{"compound": "SnHgSeTe", "system": "sheet, biaxial in-plane strain ε = +0.75%", "method": "LDA", "calculated band gap Eg [eV]": 0.22}
{"compound": "Sn2Hf2S7Se", "space_group": "P3m1", "method": "LDA", "remark": "doubtful: it includes the strain energy of another functional's geometry", "formation energy per atom [eV per atom]": -1.07}
{"compound": "RuCoNiSi6", "space_group": "P3m1", "method": "r2SCAN", "electronic density of states near the Fermi level (within about 0.2 eV) [states/eV per atom]": 0.321}
{"compound": "Re3Ir", "space_group": "I4/mmm", "system": "+1% biaxial strain in the (001) plane", "method": "r2SCAN", "out-of-plane strain normal to (001) [%]": -0.876}
{"compound": "NaLiTaNbO6", "space_group": "R3", "method": "PBEsol", "a [angstrom]": 5.281, "c lattice constant [angstrom]": 14.85, "ρ_calc [g cm⁻³]": 5.554, "average nearest-neighbor distance [angstrom]": 1.977}
{"compound": "Hf4Ta2CN5", "space_group": "P-3m1", "method": "PBEsol", "formation energy per atom [eV per atom]": -1.54}
{"compound": "ordered In0.6Ga0.4N", "space_group": "Cm", "system": "[010] axis strained by +1.5%, remaining dimensions unchanged", "method": "PBEsol", "strain energy Es [meV per atom]": 2.345, "stress along the uniaxial loading direction (positive for tension) [GPa]": 3.793}
{"compound": "ordered Cd0.5Zn0.5Te", "space_group": "R3m", "system": "-1.5% equibiaxial strain in (0001)", "method": "bond-order (force field)", "strain energy Es [meV per atom]": 2.745, "mean in-plane stress (negative in compression) [GPa]": -1.031}
{"compound": "Ti2WMoS8", "space_group": "P3m1", "system": "+2.4% [1-100]/[11-20] shear strain", "method": "rev-vdW-DF2", "electronic density of states near the Fermi level (within about 0.4 eV) [states/eV per atom]": 0.199, "strain energy Es [meV per atom]": 2.121, "shear stress [GPa]": 1.562}
{"compound": "Hf4W2SiGeO16", "space_group": "P-4m2", "method": "PBEsol", "formation energy per atom [eV per atom]": -2.58}
{"compound": "Cr2Tl", "space_group": "I4/mmm", "method": "SevenNet-0 (machine-learned potential)", "GH [GPa]": 22.64, "polycrystalline Young's modulus (Hill) [GPa]": 63.66, "elastic constant C11 [GPa]": 189.8, "elastic constant C12 [GPa]": 128.5, "elastic constant C13 [GPa]": 85.75, "elastic constant C33 [GPa]": 109.9}
{"compound": "Ca2SbNbTe6", "space_group": "P-3m1", "method": "PET-OMat-S (machine-learned potential)", "formation energy per atom [eV per atom]": -0.45}
{"compound": "cubic diarsenic trioxide", "method": "r2SCAN+D3(BJ)", "remark": "without LO-TO splitting", "highest phonon wavenumber at q = 0 (without LO–TO splitting) [cm^-1]": 796, "experiment": "As2O3 (P21/c): highest zone-centre phonon 814 cm⁻¹ (Raman)"}
{"compound": "Ti2HfCN2", "space_group": "P3m1", "system": "-4.5% equibiaxial strain in (11-20)", "method": "PBEsol", "out-of-plane strain normal to (11-20) [%]": 2.967}
{"compound": "AlAs (aluminium arsenide)", "system": "+3% uniaxial deformation along [001]", "method": "PBE", "ρ_calc [g cm⁻³]": 3.550, "average nearest-neighbor distance [angstrom]": 2.493, "min. Al–1NN distance [angstrom]": 2.493, "longest Al–X distance (X = first-shell neighbor) [angstrom]": 2.493, "mean transverse normal strain [%]": -0.910, "experiment": "unstrained AlAs (zincblende, F-43m): density 3.7 g/cm³ (298 K)"}
{"compound": "ordered In0.5Al0.5N", "space_group": "P3m1", "system": "+1.5% uniaxial deformation along [0001]", "method": "PET-OMat-S (machine-learned potential)", "strain energy Es [meV per atom]": 2.317, "stress along the uniaxial loading direction (positive for tension) [GPa]": 3.802}
{"compound": "FePtNi", "space_group": "P3m1", "system": "on the lattice of FeCoNi", "method": "PBE", "net spin moment [μB per atom]": 1.10}
{"compound": "KBiTi2O6", "space_group": "Fm-3m", "system": "under 2 GPa pressure", "method": "PBE+SOC", "calculated band gap Eg [eV]": 1.06, "experiment": "K0.5Bi0.5TiO3 (alloy, P4mm) at ambient pressure: optical gap 3.01 eV (ceramic, direct, (αhν)^2 plot, UV-visible Tauc plot)"}
{"compound": "WSSe", "system": "sheet, +4% uniaxial strain along a shortest lattice vector, other dimensions held", "method": "vdW-DF-C09", "E_vac − E_CBM [eV]": 4.03}
{"compound": "Ta2NbVO10", "space_group": "Pm", "system": "+2% biaxial strain in (100), no Poisson relaxation", "method": "PBE", "remark": "doubtful", "me* [m_0]": 3.36}
{"compound": "In3GaSbAs3", "space_group": "R3m", "system": "-0.5% equibiaxial strain in (0001)", "method": "PBE", "mean atomic volume [Å^3/atom]": 29.5}
{"compound": "AlB2Sb3", "space_group": "Cmcm", "method": "rev-vdW-DF2", "ρ_calc [g cm⁻³]": 5.456, "average nearest-neighbor distance [angstrom]": 2.341, "a [angstrom]": 3.740, "b-axis length [angstrom]": 24.16, "c lattice constant [angstrom]": 5.576, "mean radius of the first coordination shell around the antimony site [angstrom]": 2.249}
{"compound": "wurtzite AlN", "space_group": "P63mc", "system": "-0.8% uniaxial strain along [11-20]", "method": "PBEsol", "hole eff. mass (directional harmonic avg.) [m_0]": 0.658, "strain energy Es [meV per atom]": 0.695, "stress along the uniaxial loading direction (positive for tension) [GPa]": -2.589}
{"compound": "CoCu2", "space_group": "C2/m", "method": "PBE", "net spin moment [μB per atom]": 0.54}